Simulation summary

SrMgZnN2 (space group I4mm) / vdW-DF-cx / volume per atom 16 Å³/atom
CaPd3B (space group P4mm) / r²SCAN / volume per atom 16 Å³/atom
Sr2GeO4 (space group P2_1/m) / AM05 / volume per atom 16 Å³/atom
half-Heusler ZrCoBi / GGA-PBEsol / volume per atom 19 Å³/atom
Ca3AlO (space group Pm-3m), [110] axis strained uniaxially by +1% / MACE-MPA-0 (machine-learned potential) / volume per atom 23 Å³/atom
AlB2-type MnB2 (space group P6/mmm) / SevenNet-l3i5 (machine-learned potential) / volume per atom 7 Å³/atom; vs observed: volume 7.93 Å³/atom (diffraction)
Ga4Sb3P (space group P-43m), -4.5% uniaxial strain along [111] / GGA-PBEsol / volume per atom 26 Å³/atom
LaPt2Al3 (space group P6/mmm) / LDA / volume per atom 18 Å³/atom
Ti3AuN2 (space group P6_3/mmc) / r²SCAN / volume per atom 12 Å³/atom
In2Al3P4As (space group Imm2) / r2SCAN+D3(BJ) / volume per atom 23 Å³/atom
HfNi2Si2 (space group I4/mmm), at p = 20 GPa / HSEsol / volume per atom 12 Å³/atom
BiAs3S2Te4 (space group R3m) / LDA / volume per atom 25 Å³/atom
Sc2InAl2N5 (space group R-3m), -1.2% (0001) biaxial strain / PET-MAD-S 1.6 (machine-learned potential) / volume per atom 10 Å³/atom
Si2CN4 (space group Aea2), [100] axis strained uniaxially by -2.4% / HSE06 / volume per atom 13 Å³/atom
AgC2N3 (space group Pnma), [001] axis strained uniaxially by -3% / GGA-PBEsol / volume per atom 15 Å³/atom; vs observed: unstrained AgC2N3 (Pnma): volume 14.53 Å³/atom (diffraction)
Mg3Cd2ZnTe6 (space group P3m1) / GGA-PBEsol / volume per atom 33 Å³/atom
SrTlO6I (space group P312) / r²SCAN / volume per atom 15 Å³/atom
InAlAsSb (space group Pmm2), at 0.5 GPa / AM05 / volume per atom 28 Å³/atom
FeSi2 (space group P4/mmm) / r²SCAN / volume per atom 12 Å³/atom; vs observed: volume 12.88 Å³/atom (diffraction)
WAg (space group P4/nmm) / HSE06 / volume per atom 17 Å³/atom
CaGaH5 (space group P2_1), +2% (001) biaxial strain / r2SCAN+D3(BJ) / volume per atom 11 Å³/atom
KRb3I4Br2Cl2 (space group P1) / HSE06 / volume per atom 44 Å³/atom
D022 VAl3, [100] axis strained uniaxially by +1.6% / HSE06 / volume per atom 14 Å³/atom
Sr4CoCuAg2N2 (space group I4/mmm) / GGA-PBEsol / volume per atom 21 Å³/atom